Calculated properties

As measured, Zr5Si3 (P63/mcm) has a = 7.87, c = 5.54 Å (Mn5Si3 type).
Q: What does HSEsol give for Mn5Si3-type Zr5Si3 (P63/mcm)?
A: The unit-cell edge length a is 7.925 angstrom and the c is 5.507 angstrom.

In the lab, B4Li2O7 (I41cd) shows a = 9.479, c = 10.29 Å (298 K, X-ray diffraction).
Q: What does BEEF-vdW give for B<sub>4</sub>Li<sub>2</sub>O<sub>7</sub> (I4<sub>1</sub>cd, #110)?
A: The unit-cell edge length a is 9.572 angstrom and the c is 10.869 angstrom.

When Al2Fe3Si4 (Cmcm) is measured, a = 3.669, b = 12.385, c = 10.147 Å (293 K, diffraction, on the paper's own axes).
Task: estimate the r2SCAN0 result for Al<sub>2</sub>Fe<sub>3</sub>Si<sub>4</sub> (Cmcm, #63).
Answer: unit-cell edge length a 3.673 angstrom, b 12.330 angstrom and c 10.008 angstrom

In experiments on K2Te (Fm-3m), a = 8.152 Å (antifluorite).
Task: estimate the PBE result for K<sub>2</sub>Te (Fm-3m, #225).
Answer: unit-cell edge length a 8.230 angstrom

Task: estimate the HSE06+D3 result for Pb<sub>3</sub>Y<sub>5</sub> (P6<sub>3</sub>/mcm, #193).
Answer: unit-cell edge length a 8.876 angstrom and c 6.494 angstrom

Experimentally, NiO3Ti (R-3) has a = 5.039, c = 13.811 Å (ilmenite type).
Task: estimate the r2SCAN+U result for ilmenite NiO<sub>3</sub>Ti (R-3, #148).
Answer: unit-cell edge length a 5.042 angstrom and c 13.797 angstrom

When O2Te (P41212) is measured, a = 4.79 Å (α (paratellurite), single crystal).
Task: estimate the AM05 result for α-O<sub>2</sub>Te (P4<sub>1</sub>2<sub>1</sub>2, #92).
Answer: unit-cell edge length a 4.893 angstrom and c 7.526 angstrom

As measured, SbSeI (Pnma) has a = 8.698, b = 4.127, c = 10.412 Å (structure determination, on the paper's own axes).
Task: estimate the B3LYP result for SbSeI (Pnma) (remark: it relaxed far from the starting structure).
Answer: unit-cell edge length a 10.140 angstrom, b 4.286 angstrom and c 12.522 angstrom

Experiment gives InNd4SbS9 (P43212) a = 10.072, c = 27.829 Å (293 K, diffraction).
Task: estimate the r2SCAN+D3 result for InNd₄SbS₉ (P4₃2₁2).
Answer: unit-cell edge length a 10.131 angstrom and c 27.911 angstrom

Experimentally, YCu (Pm-3m) has a = 3.477 Å (CsCl type).
Q: What does r2SCAN+D4 give for YCu (Pm-3m)?
A: The unit-cell edge length a is 3.451 angstrom.

Experiment gives Pd2SnZr (Fm-3m) a = 6.561 Å (cubic MnCu2Al-type full Heusler, 300 K, powder XRD).
Task: estimate the LDA result for L21 Pd<sub>2</sub>SnZr.
Answer: unit-cell edge length a 6.492 angstrom

Experimentally, F3Ti (R-3c) has a = 5.426, c = 13.634 Å (VF3 type).
Task: estimate the OFR2 result for rhombohedral F<sub>3</sub>Ti (R-3c, #167).
Answer: unit-cell edge length a 5.186 angstrom and c 13.824 angstrom

Experiment gives OsTi (Pm-3m) a = 3.07 Å (CsCl type).
Task: estimate the r2SCANh result for B2 OsTi (Pm-3m, #221).
Answer: unit-cell edge length a 3.076 angstrom

Q: What does rev-vdW-DF2 give for Lu5In3 (P63/mcm)?
A: The unit-cell edge length a is 8.804 angstrom and the c is 6.306 angstrom.

Q: What does PBE0 give for Ca<sub>2</sub>H<sub>2</sub>Mg<sub>5</sub>O<sub>24</sub>Si<sub>8</sub> (C2/m, #12)?
A: The unit-cell edge length a is 9.901 angstrom, the b is 18.061 angstrom, the c is 5.288 angstrom and the beta is 104.44 deg.

In the lab, Se (P3221) shows a = 4.364, c = 4.959 Å (trigonal (A8)).
Task: estimate the HSE06 result for t-Se.
Answer: unit-cell edge length a 4.849 angstrom and c 4.885 angstrom